Within LDA, Cs2RbRhCl6 [Fm-3m] (+4.5% shear strain between [110] and [001]) is found to have a computed direct gap E_g,dir of 1.756 eV.

Within LAK, lutetium oxysulfide (Lu2O2S) [P-3m1] (constrained to the Sc2O2S lattice) is found to have a computed direct gap E_g,dir of 4.181 eV. Measurements on unstrained Lu2O2S (P-3m1) find a band gap of 4.48 eV (powder, diffuse reflectance).

SnLa2MgO6 [R-3] (uniaxial strain ∥ [0001]: +2.4%) was studied in optPBE-vdW, where its computed direct gap E_g,dir equals 4.064 eV.

Within DD-r²SCANH+SOC, CaTiV2O8 [I-4m2] is found to have a computed direct gap E_g,dir of 3.553 eV.

Within AK13, RbCN [Pmmn] (constrained to the KCN lattice) is found to have a computed direct gap E_g,dir of 6.624 eV.

Al3InAsSb3 [R3m] was studied in HSE06, where its computed direct gap E_g,dir equals 0.399 eV, its hole eff. mass (directional harmonic avg.) equals 0.176 m0, its arithmetic mean of the Voigt and Reuss shear moduli equals 31.38 GPa, its Young's modulus E in the Hill approximation equals 79.25 GPa, its second-order elastic constant C11 equals 101.2 GPa and its second-order elastic constant C12 equals 33.72 GPa.

Within HISS, ZnPbSe2 [P6_3mc] is found to have a computed direct gap E_g,dir of 2.096 eV.

Within B3PW91, Rb2Mg2PBi [P4mm] is found to have a computed direct gap E_g,dir of 1.707 eV.